AlGaSb2 in P-4m2 was studied in PET-MAD-S 1.6+D3(BJ) (machine-learned potential), where its volume equals 29 Å³/atom.
Within PBE+D3(BJ), orthorhombic ordered Sn<sub>0.5</sub>Ge<sub>0.5</sub> in Pmma is found to have a volume of 29 Å³/atom.
VSn2 in Fddd was studied in r2SCAN, where its volume equals 20 Å³/atom. Experiment gives it a volume of 20.24 Å³/atom (diffraction).
ZnS in Imm2 was studied in BLYP, where its volume equals 22 Å³/atom. As measured, ZnS (10-layer polytype, P63mc) has a volume of 19.76 Å³/atom (diffraction).
Within PBE, trigonal TiO<sub>2</sub> in P3<sub>2</sub>21 is found to have a volume of 20 Å³/atom. Measurements on TiO2 (P42/mnm) find a volume of 10.41 Å³/atom (diffraction).
rhombohedral GeSb<sub>2</sub>Se<sub>2</sub>Te<sub>2</sub> in R-3m was studied in PBEsol, where its volume equals 26 Å³/atom.
Within PBEsol, K2TeO3 in P-3 is found to have a volume of 20 Å³/atom. Experiment gives K2TeO3 (P-3) a volume of 20.11 Å³/atom (diffraction).
Within PBEsol, GeSiO4 in P21 is found to have a volume of 16 Å³/atom.
rhombohedral ScIn<sub>2</sub>GaO<sub>6</sub> in R3 was studied in r2SCAN, where its volume equals 12 Å³/atom.
Within r2SCAN, hexagonal Mg<sub>2</sub>PCl in P-6m2 is found to have a volume of 22 Å³/atom.
Within PBE, zinc-blende BSb is found to have a volume of 18 Å³/atom.
Within PW91, rhombohedral InScO<sub>3</sub> in R32 is found to have a volume of 13 Å³/atom.
Within PET-MAD-S 1.6 (machine-learned potential), rock-salt AlN is found to have a volume of 8 Å³/atom. Experimentally, AlN (P63mc) has a volume of 10.43 Å³/atom (diffraction).
Within PBEsol, SnSi2Ge3 in I-4m2 is found to have a volume of 24 Å³/atom.
Hg2SeTe in R3m was studied in Stillinger-Weber (force field), where its volume equals 31 Å³/atom.
rhombohedral MgIn<sub>3</sub> in R-3m was studied in PET-OMAD-S (machine-learned potential), where its volume equals 24 Å³/atom.